compound; space group; system; method; volume [Å³/atom]; experimental value
SrCa3Hg2Ge2; P-4m2, tetragonal; -; LDA; 24.3; -
CoNi2Cu; P4/mmm, tetragonal; -; r2SCAN; 10.8; -
Al6P3As2Sb; P3m1, trigonal; -; GFN1-xTB (tight binding); 22.0; -
Ta10PdPt; C2/m; -; PBEsol; 17.1; -
lanthanum oxytelluride; I4/mmm, tetragonal; +0.75% uniaxial strain along [110]; PET-OMat-S (machine-learned potential); 22.7; unstrained La2O2Te (I4/mmm): volume 22.26 Å³/atom (diffraction)
MgIrSb; F-43m, cubic; -; LDA; 19.6; -
Ca3At2I4; P-1, triclinic; -; LDA; 38.5; -
Rb4TlF5; I4, tetragonal; -; r2SCAN; 22.2; -